Computed values

Formula, Symmetry, Case, experiment, Functional, Remark, Result
Ni2AgAl3, P3m1, -, -, EAM (force field), doubtful: it relaxed to a cell whose proportions differ from the given one's by over 8%, bulk elastic modulus 104 GPa
NaCl, R3m, -, NaCl (Fm-3m): band gap = 9.0 eV, DFT-PBEsol, -, computed energy band gap 4.78 eV
Ac2S2Te, P-3m1, -, -, SOGGA, -, harmonic mean of the directional hole effective masses 0.476 m0
SnSe2, P-3m1, keeping the SnS2 lattice, -, r²SCAN+D3(BJ), -, lowest optical phonon frequency at Γ (imaginary shown as negative) 138.2 cm^-1
Ni4Rh, I4/m, -, -, vdW-DF-cx, -, density of states N(E) averaged over approximately EF ± 0.2 eV 1.419 states/eV per atom; spin polarization ratio near the Fermi energy -54.03 %; maximum local spin moment 0.725 Bohr magnetons
SiC, P-4m2, -, -, DFT-HSE06, -, density of states N(E) averaged over approximately EF ± 0.2 eV 0.174 states/eV per atom
CaPbTe2, P4/mmm, -, -, MACE-MPA-0 (machine-learned potential), -, lowest optical phonon frequency at Γ (imaginary shown as negative) 32.33 cm^-1
Nb2W3Sn, Cmmm, -, -, DFT-PBEsol, -, density of states N(E) averaged over approximately EF ± 0.2 eV 0.601 states/eV per atom
HfZrSe2Te2, Cm, -, -, r²SCAN+D3(BJ), -, cell parameter a 14.61 Å; b 3.871 Å; c 6.706 Å; density 6.730 g/cm3; nearest-neighbor distance averaged over all atoms 2.737 Å; lattice angle β of the conventional cell 117.3 °
Ba2YBiO2Te3, Cm, -, -, DFT-PBEsol, -, me* 0.66 m0
Sr2Lu2O5, P4/mmm, -, -, DFT-HSE06, -, computed minimum direct band gap 3.838 eV; harmonic mean of the directional hole effective masses 1.308 m0
ZrNbSi2Sb2, P4mm, -, -, DFT-PBEsol, -, density 7.120 g/cm3; nearest-neighbor distance averaged over all atoms 2.732 Å; cell parameter a 3.662 Å; c 8.416 Å; ⟨d⟩ from the Sb site to its 9 NNs 3.042 Å
SrPdAs, P-6m2, -, -, DFT (LDA), -, V/N 22.3 Å³ per atom
C2H4N2S2, P21/c, -, -, HSE06+D3(BJ), -, V/N 12.2 Å³ per atom
C10H6Tl2F4N4, C2/m, at 2 GPa, -, rVV10, without LO-TO splitting, top zone-centre optical mode 3203 cm^-1
Ni2Te3, R-3, -, -, MACE-MPA-0 (machine-learned potential), without LO-TO splitting, top zone-centre optical mode 183 cm^-1
Ga2CrTeO8, Cmmm, -1.2% (001) biaxial strain, -, DFT-HSE06, -, computed energy band gap 2.15 eV
MgGa2SiAs4, Aem2, -, -, DFT-PBEsol, -, ΔE relative to the I-42m configuration 24.22 meV per atom
Ba5AuZn4, P4/mmm, [100] axis strained uniaxially by +1.5%, -, DFT-r2SCAN, -, V/N 33.6 Å³ per atom
InAl5P2As4, P3m1, -, -, PET-OMAD-S (machine-learned potential), -, lowest optical phonon frequency at Γ (imaginary shown as negative) 35.27 cm^-1
CCl3F3Si, C2/m, P = 1.5 GPa, -, HSE12, -, computed energy band gap 8.27 eV
WMoRu5Ag, Amm2, +1.6% (001) biaxial strain, -, DFT-r2SCAN, -, maximum first-shell Ru–neighbour separation r_max 2.844 Å; (001) out-of-plane strain -1.270 %
Hf3ZrSe3Te5, P3m1, P = 3 GPa, -, optPBE-vdW, -, V/N 27.2 Å³ per atom
Mg4NiPtS8, C2/m, +1.6% uniaxial strain along [100], -, DFT-HSE06, -, computed energy band gap 0.00 eV
Sr2BiSbO6, C2/m, -, -, DFT-PBEsol, -, me* 0.44 m0
2H-WTe2, P63/mmc, P = 1 GPa, -, r²SCAN+rVV10, -, strong-absorption onset (α = 10 μm⁻¹) 1.491 eV; spectral reflectance at 589 nm 42.71 %; optical constant n at 589 nm 4.475; optical extinction coefficient at a wavelength of 589 nm 1.125; optical constant n at 193 nm 1.383; optical extinction coefficient at a wavelength of 193 nm 2.199
Mg3Zn2STe4, R3m, keeping the Cd3Zn2STe4 lattice, -, DFT-HSE06, -, computed minimum direct band gap 1.619 eV
La4Y2Ge3Se3, Cm, -, -, DFT-r2SCAN, -, density 5.775 g/cm3; nearest-neighbor distance averaged over all atoms 2.992 Å; cell parameter a 7.469 Å; b 12.94 Å; c 7.497 Å; lattice angle β of the conventional cell 109.4 °
TaRuAl, Amm2, -, -, PET-MAD-S 1.6 (machine-learned potential), -, bulk elastic modulus 196 GPa
Al8P7As, Fmm2, -, -, evGW0@r²SCAN, -, computed minimum direct band gap 2.437 eV
Co3Au3Sn2, Pm, -, -, DFT-PBEsol, -, shortest Co–neighbor distance in the first coordination shell 2.553 Å; maximum first-shell Co–neighbour separation r_max 3.415 Å
TiTaGe2Si2, F222, -, -, DFT-HSE06, -, bulk elastic modulus 163 GPa